Formula; Space group; System; Method; Remark; V/N [Å^3/atom]; expt.
wurtzite MgO; P63mc; -; TM; -; 11.8; MgO (Fm-3m): volume = 9.34 Å³/atom (diffraction)
InAlO3; R3m; at 12 GPa; DFT-LDA; -; 10.1; -
10H-ZnS; -; (0001) in-plane biaxial strain of -0.8%; SevenNet-l3i5 (machine-learned potential); -; 20.0; unstrained ZnS (10-layer polytype, P63mc): volume = 19.76 Å³/atom (diffraction)
WPd2Ag; P4/mmm; (001) in-plane biaxial strain of +0.75%; MACE-MPA-0 (machine-learned potential); -; 16.2; -
Al3P2Bi; P-4m2; -; PET-MAD-S 1.6 (machine-learned potential); -; 23.9; -
HgZnSn2P4; I-4; -; r2SCAN meta-GGA; -; 24.0; -
OsSi2; P4/mmm; -; DFT-LDA; -; 14.5; -
Rb2SrCd2O4; C2/m; -; MACE-MPA-0+D3(BJ) (machine-learned potential); -; 20.3; -
MnCo; Pmma; under an applied pressure of 2 GPa; HSE12; -; 9.7; -
TaNbWMo; I4/mmm; -; DFT-LDA; -; 16.1; -
Be2ZnSSe2; Cmc21; -; GGA-PBEsol; -; 17.5; -
L12 MnZn3; Pm-3m; -; MACE-MPA-0 (machine-learned potential); not the ground state; 14.1; volume = 14.38 Å³/atom (diffraction)
MgLaY; I4mm; -; r2SCAN meta-GGA; -; 31.8; -
Pd5Hg; Cmmm; -; r²SCAN+SOC; -; 15.7; -
Ga4AsPSb2; I-4; under uniaxial strain of +1% in the [100] direction; PET-OMAD-S (machine-learned potential); -; 24.7; -
Hf2Cr3Mn; R-3m; under uniaxial strain of +1.2% in the [11-20] direction; r²SCAN+rVV10; -; 14.3; -